Calculated properties

Q: What does DD-r2SCANH give for Al(Ge) in MnYGeO5 (P-1) (1 out of 4)?
A: The calculated maximum gap around the Fermi energy is 2.917 eV, the calculated gap between the highest occupied and lowest unoccupied levels is 2.917 eV, the total magnetic moment per cell is 1 μB and the largest atomic spin magnetic moment is 3.458 μB.

Task: estimate the r2SCAN+rVV10 result for Ge(Bi) (site 1 of 2) in SiBi4Se7 (P-3m1) (1 out of 12) (remark: doubtful: the moment doesn't fit the electron count, so bands are partly filled on this k-mesh).
Answer: total magnetic moment per cell 0.556 μB and largest atomic spin magnetic moment 0.041 μB

Q: What does r2SCAN give for the (11-20) surface of LaNiCuGa (R3m) (10.5 Å film)?
A: The average distance from each atom to its closest neighbor is 2.508 Å, the vertical distance between the film's topmost and bottommost nuclei is 8.748 Å and the shortest interatomic contact is 2.378 Å.

Task: estimate the r2SCAN result for a (110)-oriented film of Co2NbMg (~11 Å thick).
Answer: net spin moment 0.36 Bohr magnetons per atom

Q: What does r2SCAN+rVV10 give for Fe(Cu) in ZnCu2SiS4 (Pmn2_1) (1 out of 8)?
A: The total magnetic moment per cell is 3 μB and the largest atomic spin magnetic moment is 2.643 μB.

Q: What does r2SCAN+D3(BJ)-ATM give for Ga(Zn) in AlZnY2 (Fm-3m) (1 out of 8)?
A: The substitution energy E_sub is -0.54 eV.

Q: What does BEEF-vdW give for Cd substituting for Au (next to 9 Au and 3 Cu) in Au3Cu2 (R-3m) (1 in 21)?
A: The DOS near E_F (about ±0.4 eV) is 0.309 states/eV per atom.

Q: What does PBEsol give for Hf substituting for Sm in SmRh3C (R-3m) (1 in 7)?
A: The DOS near E_F (about ±0.4 eV) is 1.517 states/eV per atom, the spin polarisation of the electronic states near the Fermi level is 77.25 %, the total magnetic moment per cell is 31.78 μB and the largest atomic spin magnetic moment is 5.226 μB.

Task: estimate the LDA result for Se(Ru) in modified-fluorite RuO2 (with 25% selenium).
Answer: DOS near E_F (about ±0.4 eV) 0.607 states/eV per atom

Task: estimate the M06-2X result for CrPS4 (C2/m).
Answer: calculated VBM–CBM gap 4.65 eV
In experiments on it, the optical gap is 1.4 eV (optical absorption edge).

Q: What does r2SCAN give for a neutral Cs interstitial in CsTiTe2 (C2/c) (32-atom cell)?
A: The largest displacement magnitude among host-lattice atoms is 1.162 Å.

Q: What does HISS give for Ge(Al) in AlGa3Cu4Sc2 (P-4m2) (1 out of 4)?
A: The DOS near E_F (about ±0.4 eV) is 0.363 states/eV per atom.